Calculated properties

r²SCAN predicts that ordered Sr$_{0.5}$Ca$_{0.5}$SO$_4$ in R$\bar{3}$ has an electron effective mass of 0.49 mₑ.

HSE06 gives Ti$_2$Zr$_2$CN$_3$ in R3m (+2.4% uniaxial strain along [0001]) a calculated VBM–CBM gap of 0.00 eV.

PET-OMAD-S (machine-learned potential) predicts that RhAuCu4 in Pmmm has a cell volume per atom of 12.7 A^3/atom.

PET-OMat-S (machine-learned potential) gives hafnium cobalt carbide (Hf$_2$Co$_6$C) in Fm$\bar{3}$m a cell volume per atom of 11.6 A^3/atom.

r2SCAN+SOC gives NbMo2Pt2Ge6 in Cm a near-Fermi-level density of states (DOS, window half-width ≈ 0.4 eV) of 0.510 states/eV per atom.

PET-OMat-S (machine-learned potential) predicts that intermetallic CoPt$_2$Ni$_5$ in I4/mmm (+1.5% uniaxial strain along [001]) has a cell volume per atom of 12.2 A^3/atom.

MACE-MPA-0 (machine-learned potential) predicts that rhodium gallium germanide (Rh$_2$Ga$_2$Ge) in P$\bar{3}$m1 has a lowest zone-centre optic mode frequency (negative when imaginary) of 102.5 cm⁻¹.

r²SCAN gives ordered IrSnSe$_{0.5}$S$_{0.5}$ in Pc (+1.2% biaxial strain in the (010) plane) a ΔE vs. the undeformed cell of 4.810 meV per atom and a mean biaxial stress (tension positive) of 3.208 GPa.

HSE06@PBE gives Ca$_2$AsI in P3m1 a calculated smallest direct gap of 2.801 eV.

r²SCAN predicts that uranium iridium silicide (UIrSi) in Pnma (+1.5% biaxial strain in the (001) plane, other dimensions held) has a near-Fermi-level density of states (DOS, window half-width ≈ 0.4 eV) of 0.989 states/eV per atom, a spin polarization around the Fermi energy of 31.27 % and a highest spin moment of any atom of 1.933 μ_B.

HSE06 predicts that Ir3In4 in R-3m has a near-Fermi-level density of states (DOS, window half-width ≈ 0.2 eV) of 0.372 states/eV per atom.

r2SCAN+D3(BJ) gives PbZn5Te6 in P3m1 (remark: doubtful: it includes the strain energy of another functional's geometry) a ΔE$_f$ of -0.46 eV atom⁻¹.

PET-OMAD-S (machine-learned potential) predicts that barium zinc phosphide (Ba$_2$ZnP$_2$) in Cmc2$_1$ has a bulk modulus B$_0$ of 36 GPa.

PBEsol predicts that SiSeO in P3$_1$ has a cell volume per atom of 19.3 A^3/atom.

HSE06+D3 predicts that mercury gallium chloride (HgGaCl$_4$) in P$\bar{1}$ (-1.2% uniaxial strain along [100]) has a calculated VBM–CBM gap of 3.94 eV.

LDA gives ordered MnSe$_{0.2}$Te$_{0.8}$ in I$\bar{4}$m2 (remark: not the ground state) a highest spin moment of any atom of 4.854 μ_B.

PBEsol gives Ca2TiO3F2 in P4/nmm an electron effective mass of 0.82 mₑ.

PBEsol gives brannerite-type V$_2$ZnO$_6$ a cell volume per atom of 10.9 A^3/atom. In experiments on V2ZnO6 (C2), the volume is 11.07 Å³/atom (diffraction).

LDA predicts that zirconium tin selenide (ZrSn$_3$Se$_8$) in P$\bar{3}$m1 has a Hill-averaged shear modulus G$_H$ of 18.47 GPa, a Hill Young's modulus E$_H$ of 48.36 GPa, a second-order elastic constant C$_{11}$ of 96.36 GPa, a second-order elastic constant C$_{12}$ of 36.14 GPa, a second-order elastic constant C$_{13}$ of 26.20 GPa and a second-order elastic constant C$_{33}$ of 43.63 GPa.

LDA gives Ca2HfS4 in Pbam (on the lattice of Sr2HfS4) a hole eff. mass (directional harmonic avg.) of 0.647 mₑ.

r²SCAN predicts that titanium rhenium silicide (Ti$_3$Re$_4$Si) in Pmmm has a near-Fermi-level density of states (DOS, window half-width ≈ 0.2 eV) of 0.782 states/eV per atom.

r²SCAN predicts that intermetallic Pt$_2$Pd$_3$Ni$_3$ in Pmmm has a magnetic moment of 0.57 μ_B/atom.

r2SCAN+rVV10 predicts that intermetallic Ti$_5$MnRh$_4$ in P4/mmm has a calculated VBM–CBM gap of 0.00 eV.

HSE12s predicts that ordered AuAl$_{0.5}$Ga$_{0.5}$O$_2$ in R$\bar{3}$m has a cell volume per atom of 11.4 A^3/atom.

r²SCAN predicts that molybdenum gold oxide (Mo$_4$Au$_3$O$_{12}$) in Im$\bar{3}$ (remark: doubtful) has a min. Au–1NN distance of 2.295 Å and a longest Au–X distance (X = first-shell neighbor) of 2.295 Å.

PET-OMat-S (machine-learned potential) gives MnFe8Pt3 in P2/m (remark: not the ground state) a Hill-averaged shear modulus G$_H$ of 51.25 GPa, a Hill Young's modulus E$_H$ of 134.9 GPa, a ν$_{VRH}$ of 0.316, a longitudinal wave velocity of the polycrystalline aggregate of 4.064 km s⁻¹, a transverse sound velocity v$_t$ of the polycrystalline aggregate of 2.108 km s⁻¹ and a θ$_D$ from elastic constants of 298.4 K.

SevenNet-l3i5 (machine-learned potential) predicts that Co4Pd3Ni3 in P3m1 (-1% uniaxial strain along [11-20]) has a cell volume per atom of 12.4 A^3/atom.

HSE06 predicts that Co$_3$PdGeSi$_3$ in R3 has a near-Fermi-level density of states (DOS, window half-width ≈ 0.2 eV) of 0.300 states/eV per atom.

PBEsol gives intermetallic Ti$_3$Cu$_4$ in I4/mmm a ΔE$_f$ of -0.13 eV atom⁻¹. As measured, it has a formation enthalpy of -68 kJ/mol (calorimetry).

HSE06+D3 gives C$_{10}$H$_8$N$_2$S$_2$ in P2$_1$/c (at 1.5 GPa) a longest S–X distance (X = first-shell neighbor) of 1.736 Å and a (V − V$_0$)/V$_0$ of -9.722 %.

HSE06 predicts that GeSi6C in Amm2 (-0.75% uniaxial strain along [001]) has a calculated VBM–CBM gap of 0.00 eV.

r²SCAN gives Pb$_3$ZnS$_3$Se in R3m a hole eff. mass (directional harmonic avg.) of 0.204 mₑ.